First-principles data

Compound, Symmetry, Case, Functional, Remark, Theoretical bandgap [eV], measured
Cu₂MoSe₄, P4̄2m, -, DD-RSH-CAM, -, 1.57, -
Y2Sc2BiTe3, Cmmm, -, AM05, -, 0.00, -
Bi2Sb2Se3Te3, P2/m, "sheet, 1 layer", HSE06+D3, -, 0.85, -
rubidium lithium molybdate (RbLiMoO₄), P6₃, -, hybrid DFT (HSE06), -, 6.22, -
MoPd3, R-3m, "(11-20) surface, 8.2 Å film", vdW-DF-cx, -, 0.00, -
NaIn₂I₃, Immm, "(001) slab, 21.5 Å thick film", hybrid DFT (HSE06), -, 2.17, -
copper germanate (CuGeO₃), C2/m, "2D sheet, 1 monolayer", rVV10, not the ground state, 0.41, "bulk CuGeO3 (Pmma): optical gap = 3.5 eV (roughly, at an unstated temperature, from the absorption edge)"
SrPb₂F₆, Immm, "(001) slab, 12.4 Å thick film", sX-LDA, -, 5.35, -
ordered GaP₀.₆As₀.₄, Imm2, -, hybrid DFT (HSE06), -, 2.01, "GaP0.6As0.4 (alloy, F-43m): band gap = 2.1 eV (300 K)"
Pd₂AuBi, -, "thin film exposing the (110) face, thickness ≈ 9 Å, Pt substituted for the outermost Au", HSE12s, -, 0.00, -
ordered Mg₀.₅Zn₀.₅Sc, P4/mmm, "(110) slab, 9.4 Å thick film", hybrid DFT (HSE06), -, 0.00, -
Cs₂Po₅, C2/m, "(001) slab, 10.6 Å thick film", hybrid DFT (HSE06), -, 0.71, -
TiVCoAl, F-43m, "(110) surface, 4.2 Å film", r²SCAN+rVV10, -, 0.00, -
BaMnAs₂O₈, C2/m, -, OFR2, not the ground state, 1.21, -
MgMn₂F₆, R3̄, "(0001) slab, 20.3 Å thick film", DFT (r2SCAN), doubtful: the cell's symmetry or starting geometry may have kept it from a lower structure, 2.67, -
IrNiSe4, C2/m, -, HSEsol, -, 0.00, -
BaCaTi2O6, Pmm2, -, HISS, -, 4.45, -
PtNi₂Cu₃, Cm, "(010) slab, 6.5 Å thick film", hybrid DFT (HSE06), -, 0.00, -
WIr8, I4/mmm, "(001) surface, 5.8 Å film", hybrid DFT (HSE06), -, 0.00, -
Sc₃AlAs₄S₁₆, I4̄, -, M05, -, 3.27, -
Pb₄SSe₂Te, R3m, "(112̄0) slab, 6.5 Å thick film", hybrid DFT (HSE06), -, 1.12, -
AlPS₃Se, P1, -, hybrid DFT (HSE06), -, 3.08, -
Ba₄Zn₂N₂AsP, Pm, -, hybrid DFT (HSE06), -, 1.41, -
ruthenium monoboride (RuB), -, "thin film exposing the (112̄0) face, thickness ≈ 7 Å, Os substituted for the outermost Ru", hybrid DFT (HSE06), -, 0.00, -